Simulation summary

Task: estimate the SCAN result for CoP4 (Immm) (at 6 GPa).
Answer: DOS within ~0.2 eV of E_F 0.470 states/eV per atom

Q: What does DFT (PBEsol) give for rhombohedral CoNiSi4 (R-3m) (-2.4% uniaxial strain parallel to [0001])?
A: The DOS within ~0.4 eV of E_F is 0.220 states/eV per atom.

Q: What does DFT (PBEsol) give for orthorhombic BaO6SnSrTi (Pmmm) (+1% uniaxial strain parallel to [001])?
A: The longest Sr–neighbour distance in the first coordination sphere is 2.874 Å and the mean transverse strain ε_trans is -0.242 %.

Q: What does PBE+D3(BJ) give for monoclinic ordered W0.25Mo0.75S1.5Se0.5 (Cm) (under an applied pressure of 6 GPa)?
A: The V/N is 16.5 Å3/atom.

Task: estimate the GFN1-xTB (tight binding) result for rhombohedral CoNi3Si8 (R-3m) (under biaxial strain of +0.5% in the (0001) plane).
Answer: strain energy per atom 0.327 meV/atom and mean biaxial stress (tension positive) 0.748 GPa

Task: estimate the DFT (PBEsol) result for hexagonal Ag3Au (P6_3/mmc).
Answer: DOS within ~0.2 eV of E_F 0.299 states/eV per atom and structural energy difference relative to the R-3m form -10.56 meV/atom

Task: estimate the DFT (PBEsol) result for Li2SrNb2O7 (I4/mmm).
Answer: V/N 11.7 Å3/atom
Experiment gives it a volume of 11.76 Å³/atom (diffraction).

Q: What does DFT (PBEsol) give for Pt2In3Ga (P-4m2) (at 4.5 GPa)?
A: The V/N is 19.8 Å3/atom.

Task: estimate the HSE06@PBE result for a two-dimensional (2D) nanosheet of germanium telluride (GeTe).
Answer: ionization potential 4.37 eV

Q: What does GFN1-xTB (tight binding) give for monoclinic O8Ru3Ti (P2/m) (under biaxial strain of -2% in the (001) plane)?
A: The strain energy per atom is 6.093 meV/atom and the mean biaxial stress (tension positive) is -4.587 GPa.

Q: What does revPBE give for a sheet of MnCl2 (remark: not the ground state)?
A: The ionization potential is 6.42 eV.

Task: estimate the HSE06@PBE result for orthorhombic O5SbTa (Pmma).
Answer: computed electronic band gap 1.71 eV

Task: estimate the PET-OMat-S (machine-learned potential) result for Hf6TaSi7 (C2/m).
Answer: V/N 18.9 Å3/atom

Q: What does DFT (r2SCAN) give for trigonal CN5V5Zr (P3m1)?
A: The calculated density is 6.455 g/cm^3, the average nearest-neighbor distance is 2.067 Å, the length of lattice vector a is 2.848 Å, the unit cell dimension c is 15.67 Å and the average distance from the V site to its 6 nearest neighbors is 2.072 Å.

Task: estimate the DFT (PBEsol) result for orthorhombic ordered AlP0.5As0.5 (Pmn2_1) (+1.6% (001) biaxial strain, out-of-plane dimension fixed).
Answer: average nearest-neighbor distance 2.416 Å, shortest Al–neighbor distance in the first coordination shell 2.397 Å and longest Al–neighbour distance in the first coordination sphere 2.483 Å

Task: estimate the r²SCAN+rVV10 result for rhombohedral B2BaO7Sc2 (R32).
Answer: heat of formation -3.21 eV atom⁻¹

Q: What does hybrid DFT (HSE06) give for orthorhombic InN4Y3 (Cmmm) (remark: doubtful: it includes the strain energy of another functional's geometry)?
A: The energy measured from that of the C2/m ordering with an unlike-pair fraction of 42% is 2.446 meV/atom.

Task: estimate the HSEsol result for NbVO5 (Cm) (+0.8% biaxial strain in the (001) plane).
Answer: computed direct band gap 3.288 eV

Q: What does DFT (PBEsol) give for cubic N4SiSn2 (Fd-3m)?
A: The compression modulus is 218 GPa.

Q: What does DFT (r2SCAN) give for a two-dimensional (2D) nanosheet of GST124 (GeSb2Te4)?
A: The m_h* (harmonic average over directions) is 0.219 m0.

Task: estimate the SevenNet-l3i5 (machine-learned potential) result for beta′-AgZn (Pm-3m).
Answer: heat of formation -0.05 eV atom⁻¹
Measurements on it find a formation enthalpy of -13 kJ/mol.

Q: What does DFT-LDA give for monoclinic ordered Hf0.5Zr0.5O2 (P2_1/m)?
A: The V/N is 10.7 Å3/atom.

Task: estimate the DFT (PBE) result for cuprite (cuprous oxide) (under biaxial strain of +2.4% in the (111) plane).
Answer: lowest zone-center optical phonon frequency (negative if imaginary) 69.92 1/cm

Task: estimate the DFT (PBEsol) result for cubic Ca2H6Os (Fm-3m) (same cell size and shape as Sr2OsH6).
Answer: total (electronic + ionic) dielectric constant 16.3

Task: estimate the DFT (PBEsol) result for rhombohedral AlInO3 (R32) (+2% (10-10) biaxial strain, out-of-plane dimension fixed).
Answer: average nearest-neighbor distance 1.991 Å, shortest In–neighbor distance in the first coordination shell 2.092 Å and longest In–neighbour distance in the first coordination sphere 2.325 Å

Task: estimate the optB88-vdW result for 8H-silicon carbide (P6_3mc) (-0.75% uniaxial strain parallel to [11-20]).
Answer: m_h* (harmonic average over directions) 0.714 m0
Experimentally, unstrained SiC (4H, P63mc) has a hole mass of 1 m_e (300 K).

Task: estimate the DFT (PBE) result for orthorhombic ordered Ti0.5Zr0.5WSi2 (Pmm2) (remark: doubtful: it includes the strain energy of another functional's geometry).
Answer: heat of formation -0.23 eV atom⁻¹

Q: What does PET-MAD-S 1.6 (machine-learned potential) give for monoclinic InNa5S2Se2 (P2_1) (+0.5% uniaxial strain parallel to [001])?
A: The strain energy per atom is 0.038 meV/atom and the applied uniaxial stress (σ > 0 for tension) is 0.102 GPa.

Q: What does DFT (r2SCAN) give for monoclinic ordered Ta0.5Nb0.5WC2 (P2/m) (under biaxial strain of -0.5% in the (100) plane)?
A: The V/N is 10.7 Å3/atom.

Q: What does PET-OMAD-S (machine-learned potential) give for monoclinic Ge6PbSi5 (C2)?
A: The heat of formation is 0.09 eV atom⁻¹.

Task: estimate the rSCAN result for orthorhombic Mo2P5Re2Ta (Amm2) (under an applied pressure of 7.5 GPa).
Answer: DOS within ~0.2 eV of E_F 0.453 states/eV per atom

Q: What does DFT (r2SCAN) give for trigonal Al3As2Sb (P3m1)?
A: The m_h* (harmonic average over directions) is 0.257 m0.